Calculated properties

AlNiY (P-62m, #189) / PBE0 / volume: 18.1 Å³ per atom
orthorhombic Sb2Se3 (Pnma) / DFT-HSE06 / volume: 29.2 Å³ per atom [observed: volume = 26.92 Å³/atom (diffraction)]
FeBiBa2S5 (Pnma, #62) / HSEsol / Debye temperature: 227 K
chalcopyrite copper thiogallate / revPBE / static dielectric constant: 11.7 [observed: static permittivity = 7.6]
CdSiO3 (P21/c) / DFT-r2SCAN / formation energy: -2.38 eV per atom [observed: formation enthalpy = -1189 kJ/mol (monoclinic, 298 K)]
gadolinium ferroborate (R32, #155) / r2SCANh / formation energy: -2.49 eV per atom
TbVO4 (I41/amd) / MS2 / isotropic shear modulus: 50.0 GPa / isotropic Young's modulus: 134 GPa / isotropic Poisson's ratio: 0.341 / elastic constant C11: 246 GPa / elastic constant C12: 52.9 GPa / elastic constant C13: 93.9 GPa [observed: C11 = 240 GPa, C12 = 55 GPa]
rock-salt gadolinium(III) nitride / PBE0 / calculated least direct gap: 1.05 eV [observed: GdN (Fm-3m): smallest direct gap = 1.58 eV (film, 6.3 nm, 300 K, optical absorption)]
olivine lithium iron(II) phosphate / AM05 / spin moment of Fe: 3.32 μB [observed: ordered moment = 3.8 μB (olivine, for Fe, neutron diffraction)]
hedenbergite (FeCaSi2O6) / DFT-HSE06 / static dielectric constant: 9.2 [observed: static permittivity = 8.99 (hedenbergite, diopside type)]
Nb4Sr5O15 (P-3c1, #165) / revPBE / electronic permittivity: 4.78
tetragonal silver gallium disulfide / r2SCAN+D3 / highest phonon at Γ with LO-TO splitting: 397 cm⁻¹